Buckingham (force field) gives TiO2(010) surface (space group Pnma) (3.8 Å film) (remark: doubtful) a surface energy σ of 0.83 J m-2. Measurements on TiO2 (rutile, P42/mnm) find a mean surface energy of 2.2 J/m² (anhydrous surface). DFT-PBEsol gives Co2SbAsSe2(001) surface (space group P2_1) (11.6 Å film) an E_vac − E_VBM of 4.80 eV. AM05 predicts that rock-salt HfN has an average volume per atom of 11.3 Å³/atom. When it is measured, the volume is 11.53 Å³/atom (diffraction). DFT-r2SCAN predicts that the neutral point defect Ti_i in Al2Ti3Y3C2 (space group P4mm) (30-atom cell) has a mean density of states in a window of roughly ±0.4 eV centred on E_F of 0.717 states/eV per atom. DFT-PBEsol gives ordered Si0.5Ge0.5C (space group P-4m2) a transverse sound velocity v_t of the polycrystalline aggregate of 5.991 km/s and a Debye temperature (elastic) of 880.8 K. DFT-PBEsol gives SnGeSeTe (space group R3m) a formation energy per atom of -0.26 eV atom⁻¹. DFT-PBE predicts that AlHf(11-20) surface (space group P-6m2) (7.7 Å film) has a surface energy σ of 1.42 J m-2. DFT (LDA) predicts that the point defect W_Zr in HfZrCN (space group R3m) (25% W) has a mean density of states in a window of roughly ±0.4 eV centred on E_F of 0.277 states/eV per atom. optB86b-vdW gives the (100) surface of W2MoSi6 (space group C2/m) (17.8 Å film) (remark: doubtful: it includes the strain energy of another functional's geometry) a surface energy σ of 2.69 J m-2. DFT-PBEsol gives Nb (space group I4/mmm) (under +1.5% of biaxial strain in the (001) plane) (remark: doubtful) a mean density of states in a window of roughly ±0.4 eV centred on E_F of 1.343 states/eV per atom. PET-OMat-S (machine-learned potential) gives Sr4Ca4Sn3Ge (space group Pm) a bulk modulus of 28 GPa. PBE+rVV10L gives NbTaO5(100) surface (space group Pmn2_1) (9.6 Å film) an electron affinity (EA) of 4.16 eV. DFT-r2SCAN predicts that the point defect N_C (next to 6 Ta) in AlTaHfC (space group P-3m1) (1 in 8) (remark: doubtful) has a ΔE_sub of -0.50 eV. PBE+D3(BJ) gives Zn2MgSi3N6 (space group Cm) an average volume per atom of 10.6 Å³/atom. DFT-PBE gives Ge substituting for Si (next to 2 Ir, 3 Ni and 1 Pt) in IrPtNi2Si4 (space group Pm) (25% Ge) a mean density of states in a window of roughly ±0.4 eV centred on E_F of 0.318 states/eV per atom. DFT-PBE predicts that the neutral point defect V_Se in a sheet of NbSe2 (36-atom cell, Nb-rich) (remark: doubtful: it includes the strain energy of another functional's geometry) has an energy of formation of 0.14 eV. TPSS gives the neutral point defect V_Ti in ZrTiCN (space group R3m) (28-atom cell) a mean density of states in a window of roughly ±0.4 eV centred on E_F of 0.211 states/eV per atom. DFT-HSE06 predicts that a sheet of AlBN2 has an E_vac − E_VBM of 6.13 eV. DFT-PBE predicts that ordered Ta0.5Nb0.5Sb(010) surface (space group Imm2) (5.6 Å film) has a mean nearest-neighbor separation of 2.817 angstrom, a film thickness (nucleus to nucleus) of 4.869 angstrom and a minimum atomic pair distance r_min of 2.699 angstrom. PW91 gives SnNi2Nb8Si (space group P422) (remark: doubtful: it includes the strain energy of another functional's geometry) a formation energy per atom of -0.14 eV atom⁻¹. rev-vdW-DF2 gives the point defect Bi_W in MoWSe3Te (space group P3m1) (1 in 4) a ΔE_sub of 3.94 eV. DFT-PBEsol predicts that TaGe2(0001) surface (space group P6_222) (9.0 Å film) has a mean density of states in a window of roughly ±0.2 eV centred on E_F of 0.837 states/eV per atom. DFT-HSE06 gives the (010) surface of Ge3SSeTe (space group Cm) (4.0 Å film) a computed bandgap of 1.63 eV. MACE-MPA-0+D3(BJ) (machine-learned potential) gives Na3S2O (space group P3) a formation energy per atom of -1.14 eV atom⁻¹. DFT-PBE gives an isolated sheet of In4Se2TeS (remark: doubtful) an electron affinity (EA) of 4.35 eV. PET-OMat-S (machine-learned potential) gives Br substituting for Te (site 1 of 3) in Mo2SeTe3 (space group P3m1) (1 in 12) (remark: doubtful: it includes the strain energy of another functional's geometry) a ΔE_sub of 0.30 eV. DFT-PBEsol gives ordered Hf0.5Ti0.5Si2(110) surface (space group F222) (4.2 Å film) (remark: doubtful) a mean density of states in a window of roughly ±0.2 eV centred on E_F of 0.446 states/eV per atom. DFT-PBEsol gives the point defect Ba_La in NbScLaNaO6 (space group C2/m) (1 in 4) a ΔE_sub of 3.91 eV. DFT-PBE predicts that the neutral point defect v_Si in hexagonal V5Si3 (32-atom cell) has an average nearest-neighbor outward relaxation at the defect site of -0.050 angstrom and a largest displacement magnitude among host-lattice atoms of 0.303 angstrom. DFT-PBE gives MgZnSi2O6 (space group R3) a Voigt–Reuss–Hill shear modulus of 92.91 GPa, an E_Hill of 237.9 GPa, an elastic tensor component C11 of 408.0 GPa, an elastic tensor component C12 of 141.7 GPa, an elastic tensor component C13 of 68.02 GPa and an elastic tensor component C33 of 294.5 GPa. PET-OMat-S (machine-learned potential) predicts that the neutral point defect Nb_Mo in NbMoS2Se2 (space group P3m1) (24-atom cell, from the pure elements) (remark: doubtful: it includes the strain energy of another functional's geometry) has an energy of formation of -0.54 eV. DFT-PBE predicts that AlLiNa2F6 (space group Fm-3m) has a crystal density of 2.893 g cm⁻³, a mean nearest-neighbor separation of 2.014 angstrom, a lattice parameter a of 7.635 angstrom and a Na–neighbour distance averaged over the 12 closest atoms of 2.701 angstrom.